At the r²SCAN+U level, GdVO4 (I41/amd) shows a bulk modulus B of 134 GPa. Experiment gives it a bulk modulus of 114.6 GPa (powder, ultrasonic measurements).
According to r2SCAN, MgV4S8 (F-43m) has a modulus of rigidity (G) of 38 GPa and an elastic modulus of 97 GPa.
According to HSE06, OsGa3 (P42/mnm) has a theoretical E$_{g}$ (direct) of 1.48 eV and a theoretical band gap with SOC of 1.14 eV.
At the r2SCAN level, parawollastonite (CaSiO$_{3}$) shows a modulus of rigidity (G) of 51 GPa and an elastic modulus of 131 GPa.
According to r2SCAN, Sc$_{4}$SbS$_{3}$ (No. 194) has a magnetic moment of 0.00 μB/atom.
According to HSE06, Cu$_{2}$ZnGeTe$_{2}$S$_{2}$ (No. 5) has a theoretical band gap of 1.07 eV.
At the a fit to the RPA's screening (on r²SCAN's bands) level, silver aluminum selenide (AgAl$_{5}$Se$_{8}$) (No. 111) shows a range-separation parameter μ of 1.19 Å⁻¹.
At the HSE06 level, B20 RuGe shows a formation energy of -0.46 eV/atom.
At the DD-RSH-CAM with spin-orbit coupling level, zinc blende ZnSe (No. 216) shows a theoretical band gap of 2.98 eV. Experimentally, ZnSe (F-43m) has a band gap of 2.7 eV (zincblende, 298 K).
According to r2SCAN, the (11$\bar{2}$0) face of Ti-Mn-Al compound Ti$_{2}$Mn$_{4}$Al$_{3}$ (No. 164) has an electron work function of 4.24 eV.
According to r²SCAN, from the Fermi surface, Cu5GaP (P4/mmm) has a direction-averaged plasma frequency of 6.46 eV.
At the r2SCAN level, scandium sulfide (Sc$_{2}$S) (No. 129) (remark: the magnetic order is undecided) shows a site magnetic moment (max.) of 0.18 Bohr magnetons, a spontaneous magnetization of 0.00 T, an absolute DOS spin polarization at E$_{F}$ of 0.00 % and an E(lowest non-FM order) − E(FM) of -2 meV per magnetic atom.
At the r2SCAN level, magnesium aluminum oxide (MgAl$_{10}$O$_{16}$) (No. 160) shows a mass density of 3.65 g/cm3, an energy above the convex hull of competing phases of 30 meV/atom and a crystal binding energy relative to isolated atoms of 6.34 eV/atom.
According to Meep, on r²SCAN+rVV10, titanium iron antimonide (TiFeSb) (No. 216) (gap: HSE06, wavelength: 365, period: 100, width: 30, height: 200) has a wire-grid polarisation extinction ratio for 365 nm light of 57.8 dB and a wire-grid polarizer transmittance at 365 nm of 54 %.
According to HSE06, gold scandium sulfide (AuScS$_{2}$) (No. 194) has a theoretical band gap of 1.96 eV.
At the r2SCAN level, the (312) face of La$_{4}$C$_{5}$Cl$_{2}$ (No. 12) shows a surface energy per unit area of 0.59 J/m2.
According to r2SCAN, the (110) face of strontium tantalum oxide (Sr$_{3}$Ta$_{2}$O$_{8}$) (No. 15) has a surface energy per unit area of 0.61 J/m2.
At the r2SCAN level, the (310) face of Ta-Ru compound Ta$_{4}$Ru (No. 87) shows a surface energy per unit area of 2.70 J/m2.
According to r²SCAN+rVV10, lanthanum aluminum oxide (La$_{3}$AlO) (No. 221) has a formation energy of -1.49 eV/atom.
At the r2SCAN level, calcium lutetium oxide (CaLu$_{2}$O$_{4}$) (No. 63) shows a frequency of the most intense Raman mode above 50 cm⁻¹ of 377 cm-1, a Raman scattering efficiency of the strongest peak above 50 cm⁻¹ of 35.1 10⁻⁹ per cm and steradian, a total Raman efficiency S$_{tot}$ for shifts above 50 cm⁻¹ without LO lines of 110.6 10⁻⁹ per cm and steradian, an integrated intensity of the strongest Raman mode normalized to the total spectral area of 32 % and a highest Γ-point phonon frequency without LO–TO splitting of 625 cm-1.
According to r2SCAN, the (010) surface of CdSiN2 (Pna21) has a surface energy per unit area of 1.91 J/m2.
At the r2SCAN level, Y$_{2}$SbTe (No. 166) shows a minimum plasma energy over polarizations of 4.20 eV, an E$_{p}$,mid/E$_{p}$,max of the three principal plasma energies of 1, a solar-weighted absorptance of a planar surface of 59 %, a visible light transmittance of a film 10 nm thick of 53 %, a negative of the ratio of the real to the imaginary part of the permittivity at 800 nm of 0.00 and a reflectivity at 800 nm of 14 %.
At the HSE06 level, La6UO12 (R-3) shows a theoretical E$_{g}$ (direct) of 3.98 eV, a theoretical band gap with SOC of 3.81 eV, a mass density of 6.68 g/cm3 and an energy above the convex hull of competing phases of -68 meV/atom.
At the Boltzmann equation in r²SCAN+rVV10, with Ba's mass set to 87.6 level, Ba$_{2}$SbBr (No. 166) (temperature: 300, mass of: Ba, mass: 87.6) shows a Tr(κ$_{ph}$)/3 at T = 300 K from the phonon Boltzmann equation at the r2SCAN level, with one atomic species assigned a different mass of 1.50 W/m·K, a phonon thermal conductivity κ$_{ph}$ in the highest-κ direction at 300 K, from the Boltzmann equation with r2SCAN and a modified mass for one element of 1.71 W/m·K, a r2SCAN BTE phonon thermal conductivity κ$_{ph}$ in the direction of poorest heat conduction at 300 K, with one element assigned a different mass of 1.07 W/m·K, a ratio of κ$_{ph}$ along the most conductive direction to that along the least conductive at 300 K with one element assigned a different mass (Boltzmann transport, r²SCAN meta-GGA) of 1.60, an isotopically pure average lattice thermal conductivity at 300 K (r2SCAN, BTE, one element's mass changed) of 1.50 W/m·K and a mean relative phonon linewidth at 300 K (BTE, r2SCAN, one element's mass changed) of 3.00 %.
According to r²SCAN+D4, Bi4Te2Se (R-3m) has a mass density of 8.20 g/cm3, an energy above the convex hull of competing phases of 2 meV/atom and a N(E$_{F}$) of 0.02 per eV per atom.
According to r2SCAN, BaCaSi (Pnma) has a κ$_{L}$ along a at 300 K (BTE, r2SCAN) of 1.82 W/m·K, a r2SCAN lattice thermal conductivity κ$_{L}$ in the b direction at 300 K from the phonon Boltzmann equation of 2.28 W/m·K, a κ$_{ph}$ ∥ c (300 K, BTE, r2SCAN) of 1.94 W/m·K, a thermal-conductivity-weighted median phonon mean free path at 300 K from r2SCAN BTE calculations of 43.2 nm, a κ$_{L}$ (avg., isotopically pure, 300 K, r2SCAN-BTE) of 2.03 W/m·K and a 4ph scattering rate Γ$_{4ph}$ normalised by the total rate for heat-carrying modes at 300 K (BTE with r2SCAN force constants) of 8.8 %.
At the HSE06, on the structure from r²SCAN+U level, titanium vanadium oxide (TiV$_{2}$O$_{4}$) (No. 227) shows an optical dielectric constant of 5.96.
At the r2SCAN level, antiperovskite Ni$_{3}$InN shows a mass density of 8.96 g/cm3, an energy above the convex hull of competing phases of -37 meV/atom, a crystal binding energy relative to isolated atoms of 4.37 eV/atom and a N(E$_{F}$) of 0.30 per eV per atom.
According to r2SCAN, 4H-BaRhO$_{3}$ (No. 194) has a mass density of 6.95 g/cm3, an energy above the convex hull of competing phases of 15 meV/atom, a crystal binding energy relative to isolated atoms of 5.05 eV/atom and a N(E$_{F}$) of 0.49 per eV per atom.
According to r²SCAN+DMFT at 600 K with no U on the anions, sodium vanadium oxide (Na$_{3}$V$_{3}$O$_{8}$) (No. 15) has an E(α = 5 μm⁻¹) in DMFT (insulator) of 2.1 eV, an α$_{sol}$ (200 nm film, DMFT) of 36.4 %, an α$_{DMFT}$(λ = 633 nm) of 3.5 per μm and a 633 nm optical reflectivity within DMFT of 16 %.
According to PBEsol, indium sulfide (In$_{3}$S$_{4}$) (No. 227) has an ω$_{log}$ of 10.7 meV, a λ$_{L}$ (clean limit) of 81 nm, a superconducting coherence length in the clean limit of 33 nm, a relative width of the superconducting gap distribution on the Fermi surface of 24 % and an electron–phonon coupling constant times mean square phonon energy of 356 meV².
According to r2SCAN, the Fe-Al compound Fe$_{7}$Al$_{12}$ (No. 2) has a site magnetic moment (max.) of 2.40 Bohr magnetons, a spontaneous magnetization of 0.00 T, an absolute DOS spin polarization at E$_{F}$ of 0.00 % and an E(lowest non-FM order) − E(FM) of -6 meV per magnetic atom.